First-principles data

Calculations on the neutral Va_Si defect in orthorhombic SiSe2 (36-atom cell, Si-rich) with PBE+D4 (remark: doubtful: it includes the strain energy of another functional's geometry) yield a defect formation energy of 3.51 eV.

Calculations on the neutral Va_Ge defect (site 3 of 3) in ordered Sn0.5Si0.125Ge0.375 [Pm, #6] (32-atom cell, from the pure elements) with DFT (PBE) (remark: doubtful: it includes the strain energy of another functional's geometry) yield a defect formation energy of 1.21 eV.

With PBE+U, we obtain for ZrHfTiGeO8 [Pm] (remark: doubtful: it includes the strain energy of another functional's geometry) an alloy formation enthalpy from the Pm parent compounds ZrTi2GeO8 and ZrHf2GeO8 of 4.717 meV/atom.

With DFT (LDA), we obtain for MgPb4SnSe2S4 [Pm, #6] a theoretical Eg of 0.00 eV.

Calculations on Li2HfF6 [P-31m] with DFT (r2SCAN) (remark: doubtful: it includes the strain energy of another functional's geometry) yield a formation enthalpy of -3.69 eV per atom.

Calculations on ordered Ge0.5Si0.5O2 [C2221, #20] with DFT (PBE) yield a theoretical largest energy gap near the Fermi level of 4.093 eV and a theoretical energy of the lowest unoccupied state relative to the highest occupied state of 4.093 eV.

Calculations on HfZrNbN3 [Imm2, #44] with DFT (PBE) yield an average DOS within approximately ±0.2 eV of the Fermi level of 0.329 states/eV per atom.

Calculations on the (110) W4Ag surface [I4/mmm, #139] (6.8 Å film) with DFT (LDA) yield a work function Φ of 5.00 eV.

With DFT (PBE), we obtain for an isolated sheet of ZrTiN2Cl2 [Pmm2, #25] (2 layers) a theoretical smallest direct gap of 0.539 eV.

With DFT (PBE), we obtain for the (11-20) surface of Cd2SSe [P3m1] (6.4 Å film) an IP of 5.94 eV.

With PET-OMat-S+D3(BJ) (machine-learned potential), we obtain for HfSn2S5Se [Cm, #8] (remark: without LO-TO splitting) an ω_max(Γ) of 326 cm^-1.

Calculations on the (100) Ni2Ag3 surface [C2/m, #12] (7.6 Å film) with revPBE (remark: doubtful: it includes the strain energy of another functional's geometry) yield an E_surf of 0.94 J/m².

Calculations on Ni4Fe3Pt [I4/mmm, #139] with EAM (force field) yield a transverse wave speed cT in a polycrystalline solid of 2.275 km s⁻¹ and a θD^el of 340.1 K.

With PET-MAD-S 1.6 (machine-learned potential), we obtain for the Sn_In defect in InAlPSb [P3m1, #156] (1 in 9) a substitution energy E_sub of 0.58 eV.

Calculations on the neutral Va_Hf defect in HfTa2C3 [P-3m1, #164] (24-atom cell, from the pure elements) with DFT (LDA) (remark: doubtful: it includes the strain energy of another functional's geometry) yield a defect formation energy of 6.88 eV.

With DFT (PBEsol), we obtain for WMoIn2As2 [C2/m] an average DOS within approximately ±0.2 eV of the Fermi level of 0.712 states/eV per atom.

With DFT (r2SCAN), we obtain for a (110) film of Co (about 8 Å thick, with Ir for the outermost Co) a magnetization M of 1.47 μB per atom.

Calculations on the (001) B31 MnP surface (8.8 Å film) with SevenNet-0 (machine-learned potential) yield an E_surf of 1.57 J/m².

With DFT (PBEsol), we obtain for the Si_C defect (next to 3 Hf and 3 W) in Hf3WAl2C2 [P3m1, #156] (25% Si) an average DOS within approximately ±0.4 eV of the Fermi level of 0.408 states/eV per atom.

With DFT (PBE), we obtain for the (110) BeFeCoSi surface [F-43m, #216] (7.5 Å film) (remark: doubtful) a work function Φ of 4.59 eV.

Calculations on the (0001) beta-Ge3N4 surface (4.7 Å film) with DFT (PBE) yield a mean nearest-neighbor separation of 1.815 Å, a slab thickness between the outermost nuclei of 3.849 Å and a shortest interatomic contact of 1.762 Å.

With DFT (PBEsol), we obtain for the (0001) hexagonal diamond Si surface [P63/mmc, #194] (9.5 Å film, hydrogen-capped) a nucleus-to-nucleus film thickness excluding hydrogen atoms of 7.055 Å and a closest contact distance among atoms other than hydrogen of 2.337 Å.

Calculations on the (100) monoclinic Ga2O3 surface (6.1 Å film) with DFT (PBEsol) (remark: doubtful: it includes the strain energy of another functional's geometry) yield an E_surf of 0.69 J/m².

Calculations on KRb3Pd6Te8 [C2, #5] with DFT (PBE) yield a conduction-band effective mass of 0.52 m₀.

Calculations on the (101) BaCu2As2 surface [I4/mmm, #139] (7.9 Å film) with DFT (r2SCAN) yield an average DOS within approximately ±0.2 eV of the Fermi level of 0.459 states/eV per atom.

With DFT (PBEsol), we obtain for K2PdBr4 [P4/mmm, #123] (remark: doubtful) a static dielectric constant of 5.7.

Calculations on the (101) CoNiSi4 surface [P4/mmm, #123] (12.4 Å film) with SevenNet-0 (machine-learned potential) yield an E_surf of 0.85 J/m².

Calculations on ordered Sb2Se1.5Te1.5 [Pm, #6] with DFT (LDA) (remark: doubtful: the gap is so narrow that the bands may be inverted) yield a conduction-band effective mass of 0.29 m₀.

With DFT (PBEsol), we obtain for Lu3AlO6 [Cm, #8] a mean Lu–neighbor distance (4 nearest neighbors) of 2.180 Å.

With rSCAN, we obtain for the (001) Sb3N5 surface [Cmcm, #63] (15.6 Å film) a theoretical smallest direct gap of 0.491 eV.

With DFT (PBEsol), we obtain for the (010) ordered PtSe0.5Te1.5 surface [Cm, #8] (8.0 Å film) an average DOS within approximately ±0.2 eV of the Fermi level of 0.619 states/eV per atom.

When LaRuSi (P4/nmm) is measured, a = 4.211, c = 7.078 Å (diffraction). With DFT (PBE), we obtain for LaRuSi [P4/nmm, #129] a unit-cell parameter a of 4.255 Å and a unit cell dimension c of 7.154 Å.